DFT results

| Crystal | Space group | Case | lab value | Theory | Remark | Result |
|---|---|---|---|---|---|---|
| AgCl6InRb2 double perovskite | - | same cell size and shape as Cs2AgInCl6 | - | HSE06@PBE | - | calculated smallest direct gap 2.258 eV |
| B1 indium nitride | - | - | InN (P63mc): Debye temperature = 660 K (298 K) | revPBE | - | longitudinal speed of sound in a polycrystal 5.803 km/s; transverse speed of sound in a polycrystal 3.352 km/s; elastic Debye temperature 469.2 K |
| Ba2SrTi3O9 | P4mm | - | - | vdW-DF-cx | doubtful: it includes the strain energy of another functional's geometry | formation energy -3.50 eV per atom |
| purple plague (AuAl2) | - | pressurized to 10 GPa | AuAl2 (fcc, Fm-3m) at ambient pressure: density = 7.71 g/cm³ (X-ray density from lattice constant); AuAl2 (fluorite, Fm-3m) at ambient pressure: a = 6 Å (298 K) | GGA-PBEsol | - | lattice constant a 5.867 Å; density 8.252 g/cm³; mean distance to the nearest neighbour 2.541 Å; shortest distance from Au to its first shell of neighbours 2.541 Å; longest distance from Au to its first shell of neighbours 2.541 Å; change in volume -7.069 % |
| CaF2-type platinum dialuminide | - | - | - | DFT-LDA | - | elastic constant C44 42.64 GPa |
| CrHfN4Ti2 | Pmmm, orthorhombic | - | - | MACE-MPA-0 (machine-learned potential) | - | formation energy -1.44 eV per atom |
| LaYAl2O6 | P4/mmm | +2.25% shear strain between [110] and [001] | - | GGA-PBE | doubtful | shortest distance from La to its first shell of neighbours 2.663 Å; longest distance from La to its first shell of neighbours 2.711 Å |
| O6Pb2SnTi | P4/mmm, tetragonal | - | - | HSEsol | - | calculated band gap 2.96 eV |
| ordered Hg0.5Zn0.5Se | P63mc, hexagonal | - | - | GGA-PBEsol | - | bulk modulus 56 GPa |
| tungsten disulfide | P63/mmc, hexagonal | -2% (0001) biaxial strain | - | GFN1-xTB (tight binding) | - | energy relative to the unstrained cell 10.64 meV/atom; mean in-plane stress, positive in tension -5.171 GPa |
| Al2InN3 | Cmc21, orthorhombic | uniaxial strain ε = -0.75% along [001] | - | r²SCAN+rVV10 | - | calculated band gap 1.98 eV |
| PtRhRu2 | P3m1, trigonal | - | - | optB88-vdW | doubtful: it includes the strain energy of another functional's geometry | formation energy 0.05 eV per atom |
| Zn2SnGeO6 | R3 | - | - | WC | - | calculated smallest direct gap 1.390 eV |
| Cu3Ni | Cmmm, orthorhombic | -1.2% (100) biaxial strain | - | GGA-PBEsol | - | longest distance from Cu to its first shell of neighbours 2.537 Å; strain normal to the (100) plane 1.173 % |
| Pd3RuSi8 | C2/m, monoclinic | pressurized to 4.5 GPa | - | revTPSS | - | volume 15.0 Å³ per atom |
| AlLaO6PbTi | F-43m, cubic | - | - | GGA-PBEsol | - | formation energy -2.91 eV per atom |
| C3Ge2Sn | Cc, monoclinic | ordered P1 structure | - | revPBE | doubtful: it includes the strain energy of another functional's geometry | formation energy 0.54 eV per atom |
| WZ indium phosphide | - | - | InP (F-43m): shear modulus = 34.3 GPa (isotropic average of measured elastic constants), Young's modulus = 89 GPa; InP (P63mc): hole mass = 0.25 m_e (nanostructure, in the basal plane, magneto-photoluminescence up to 29 T) | PBE+D4 | - | hole mass (harmonic mean over directions) 0.139 m_e; shear modulus (Hill average) 30.79 GPa; Young's modulus (Hill average) 79.77 GPa; elastic constant C11 109.4 GPa; elastic constant C12 48.10 GPa |
| GeSiO4 | P21 | - | - | GGA-PBEsol | - | lowest optical phonon at the zone centre (negative if imaginary) 61.50 cm⁻¹ |
| CGePb2 | P63mc, hexagonal | - | - | LAK | doubtful: it includes the strain energy of another functional's geometry | formation energy 1.03 eV per atom |
| Sn3S2Se | P-3m1 | - | - | MACE-MPA-0 (machine-learned potential) | - | volume 26.0 Å³ per atom |
| melonite (nickel ditelluride) | - | - | a = 3.843 Å (CdI2 type, X-ray powder diffraction), density = 7.73 g/cm³ (melonite, calculated from X-ray cell) | rev-vdW-DF2 | - | lattice constant a 3.864 Å; lattice constant c 5.244 Å; density 7.686 g/cm³; mean distance to the nearest neighbour 2.592 Å |
| Al2InN4Sc | Ama2, orthorhombic | - | - | GGA-PBE | - | volume 12.8 Å³ per atom |
| NbSe8TaW2 | Pmm2, orthorhombic | -1.6% (010) biaxial strain | - | rev-vdW-DF2 | - | volume 20.8 Å³ per atom |